Computed values

MACE-MPA-0 (machine-learned potential) run on silver gallium oxide (AgGaO₂) (space group I4̄2d), (110)-oriented surface, 5.4-Å-thick slab finished: surface energy γ = 0.8 J/m^2
PBE0@PBE run on Ga₂AlPAs₂ (space group P3m1), (112̄0)-oriented surface, 6.0-Å-thick slab finished: ionization potential (IP) = 6.0 eV
WC run on double perovskite Ba₂YTaO₆ (space group Fm3̄m), substitutional molybdenum on the tantalum site (MoTa), on 1 of 4 sublattice sites (remark: doubtful) finished: cell spin magnetic moment = 1 μ_B, maximum local spin moment = 0.669 μ_B
rev-vdW-DF2 run on Ge4S2SeTe (space group Cm), sheet, 2 layers finished: cleaving energy = 0.5 J/m^2
r2SCAN meta-GGA run on ordered Hf₀.₂₅Zr₀.₇₅SiS (space group I4mm) (remark: doubtful: it includes the strain energy of another functional's geometry) finished: formation energy referenced to the P4/nmm phases of ZrSiS and HfSiS = 0.430 meV per atom
r2SCAN meta-GGA run on rock-salt PbSe (space group Fm-3m), (001) surface, 15.3 Å film finished: electron affinity (EA) = 3.6 eV [lab value: PbSe (Fm-3m): electron affinity 4.2 eV]
r2SCAN meta-GGA run on NiPS₃ (space group C2/m), sheet, 2-layer (remark: not the ground state) finished: ionization potential (IP) = 5.6 eV [lab value: NiPS3 (C2/m): ionisation energy 6.2 eV (UV photoelectron spectroscopy)]
DFT-LDA run on lanthanum iron phosphide (LaFe₄P₁₂) (space group Im3̄), neutral vacancy on the phosphorus sublattice (VP), 34-atom supercell, referenced to the pure elements (remark: doubtful: it includes the strain energy of another functional's geometry) finished: formation enthalpy = 3.4 eV
SevenNet-0 (machine-learned potential) run on Ge₂BiSbTe₄Se (space group Cm) (remark: doubtful: the cell and its end members may not have kept one structure) finished: formation energy referenced to the Cm phases of Ge₂BiSbTe₅ and Ge₂BiSbSe₅ = -2.855 meV per atom
PET-MAD-S 1.6 (machine-learned potential) run on ordered Ti₃Mo₀.₅W₀.₅CN (space group C2) finished: heat of formation = -1.0 eV/atom
MACE-MPA-0 (machine-learned potential) run on Pb2SSe (space group R-3m), neutral S-on-Pb antisite, 28-atom cell, from the pure elements finished: formation enthalpy = 2.2 eV
DFT (PBEsol) run on MgCd₂PAs (space group P3m1), neutral native cadmium interstitial (Cdᵢ), supercell of 30 atoms finished: maximum change in position of a host atom = 0.696 Å
DFT (PBEsol) run on RuIr intermetallic (space group P6̄m2), (112̄0)-oriented surface, 8.1-Å-thick slab finished: surface energy γ = 3.8 J/m^2
HSE06@PBE run on gallium aluminum arsenide (Ga₂AlAs₃) (space group Imm2), (010)-oriented surface, 6.1-Å-thick slab finished: computed VBM–CBM gap = 1.0 eV
DFT (PBE) run on CoFe intermetallic (space group P6̄m2), (112̄0)-oriented surface, 6.1-Å-thick slab finished: near-Fermi-level density of states (DOS, window half-width ≈ 0.2 eV) = 1.063 states/eV per atom, spin polarization around the Fermi energy = -64.10 %
DFT (PBE) run on ordered Si₀.₅Ge₀.₅ (space group Pmma), substitutional arsenic on the germanium site (AsGe) (next to 2 Ge and 2 Si), on 1 of 16 sublattice sites finished: a-axis length = 3.998 Å, b-axis lattice constant = 3.966 Å, cell length c = 11.16 Å, avg. dopant–NN distance (4 neighbors) = 2.495 Å, change in average atomic volume = 0.120 %
r2SCAN+rVV10 run on TiTaRu₂ intermetallic (space group Fm3̄m), (110)-oriented surface, 8.8-Å-thick slab finished: WF = 4.7 eV
DFT-LDA run on Al4AsP3 (space group P-43m) (remark: doubtful) finished: static relative permittivity = 11
r2SCAN+D3(BJ)-ATM run on ordered Ga₀.₆Al₀.₄P₀.₈As₀.₂ (space group R3m), (112̄0)-oriented surface, 5.9-Å-thick slab finished: ionization potential (IP) = 5.7 eV
DFT (PBE) run on Bi₂O₂Se (space group I4/mmm), substitutional titanium on the bismuth site (TiBi), on 1 of 10 sublattice sites finished: computed largest energy gap near the Fermi level = 0.633 eV, computed E_LUMO − E_HOMO = 0.000 eV
PBE+D3(BJ) run on ordered SnS₁.₅Se₀.₅ (space group Cm), sheet, 1 layer thick finished: cleaving energy = 0.3 J/m^2
MACE-MPA-0 (machine-learned potential) run on SiC (space group P6₃/mmc), (101̄0)-oriented surface, 9.9-Å-thick slab finished: surface energy γ = 1.6 J/m^2 [lab value: SiC (phase not stated): mean surface energy 2.8 J/m² (ceramic)]
DFT (PBEsol) run on titanium bismuth aluminum oxide (Ti₂BiAlO₆) (space group R3) finished: density = 6.478 g/cc, average distance from each atom to its closest neighbor = 1.973 Å, a-axis length = 5.275 Å, cell length c = 13.65 Å, mean Ti–neighbor distance (6 nearest neighbors) = 2.040 Å
DFT (PBEsol) run on NiAl₇ intermetallic (space group P6̄m2) finished: mean atomic volume = 15 Å3/atom
PBEsol+D3(BJ) run on BiSb₃Te₆, sheet (remark: doubtful) finished: electron affinity (EA) = 3.5 eV
r2SCAN meta-GGA run on β-CsCrCl₃, (100)-oriented surface, 6.2-Å-thick slab (remark: not the ground state) finished: electron affinity (EA) = 2.7 eV
PET-OMat-S (machine-learned potential) run on ordered Mg₀.₂₅Cd₀.₂₅Hg₀.₂₅Zn₀.₂₅Te (space group I4̄) finished: incompressibility = 36 GPa
RPBE run on ordered LiTa₀.₅Nb₀.₅O₃ (space group R3), neutral lithium-on-tantalum antisite defect (LiTa), 40-atom supercell, referenced to the pure elements (remark: doubtful: it includes the strain energy of another functional's geometry) finished: formation enthalpy = 12.0 eV
DFT (PBE) run on tungsten chromium silicide (WCrSi₄) (space group C2/m), (010)-oriented surface, 9.4-Å-thick slab (remark: doubtful) finished: near-Fermi-level density of states (DOS, window half-width ≈ 0.2 eV) = 0.643 states/eV per atom
DFT (PBEsol) run on beta-SnTe, substitutional gallium on the tin site (GaSn), on 1 of 16 sublattice sites (remark: doubtful) finished: ΔE_sub = 0.0 eV
DFT (PBEsol) run on ordered MgCrPBr₀.₂₅Cl₀.₇₅ (space group Imm2) finished: near-Fermi-level density of states (DOS, window half-width ≈ 0.4 eV) = 0.374 states/eV per atom, spin polarization around the Fermi energy = 98.82 %, maximum local spin moment = 3.560 μ_B, formation energy referenced to the Pmm2 phases of MgCrPBr and MgCrPCl = 1.891 meV per atom
DFT (PBEsol) run on chromium aluminum arsenide (Cr₂AlAs) (space group P2₁), (100)-oriented surface, 9.3-Å-thick slab (remark: doubtful) finished: average distance from each atom to its closest neighbor = 2.394 Å, film thickness t from the outermost nuclear positions = 8.730 Å, separation of the closest pair of atoms = 2.239 Å